We ran r2SCAN+U on NaNi2O4 (Pmmn) and found that its shear modulus of elasticity is 46 GPa and its elastic modulus (E) is 118 GPa. We ran r2SCAN+rVV10 on scandium disilicate (Sc2Si2O7) (P43212, no. 96) and found that its shear modulus of elasticity is 93 GPa and its elastic modulus (E) is 240 GPa. Measurements on Sc2Si2O7 (beta (type C), C2/m) find a Young's modulus of 229 GPa (ceramic, 300 K, nanoindentation). We ran r2SCAN meta-GGA on CaNiIn2 (Cmcm, no. 63) and found that its shear modulus of elasticity is 35 GPa and its elastic modulus (E) is 88 GPa. When MgTeO4 (Cmmm, no. 65) is calculated with r2SCAN meta-GGA, the shear modulus of elasticity is 91 GPa and the elastic modulus (E) is 226 GPa. We ran r2SCAN meta-GGA on SrPbHf2O6 (Pmn21, no. 31) and found that its shear modulus of elasticity is 85 GPa and its elastic modulus (E) is 215 GPa. We ran r2SCAN meta-GGA on La3ScAlS7 (P63, no. 173) and found that its shear modulus of elasticity is 27 GPa and its elastic modulus (E) is 69 GPa. When Si3As4O12 (C2) is calculated with r2SCAN+rVV10, the shear modulus of elasticity is 21.8 GPa and the elastic modulus (E) is 52.5 GPa. We ran GGA-PBEsol on Zr3N2 (R-3m, no. 166) and found that its shear modulus of elasticity is 75 GPa and its elastic modulus (E) is 198 GPa. When ordered Cd0.5Zn0.5Sb (Pca21, no. 29) is calculated with r2SCAN meta-GGA, the shear modulus of elasticity is 24 GPa and the elastic modulus (E) is 62 GPa. We ran GGA-PBEsol on Hf2O (P-3m1, no. 164) and found that its shear modulus of elasticity is 107 GPa and its elastic modulus (E) is 270 GPa. When Al3AsS3 (Cm, no. 8) is calculated with r2SCAN meta-GGA, the shear modulus of elasticity is 28 GPa and the elastic modulus (E) is 70 GPa. When KYHf3CN4 (R3m, no. 160) is calculated with r2SCAN meta-GGA, the shear modulus of elasticity is 98 GPa and the elastic modulus (E) is 243 GPa.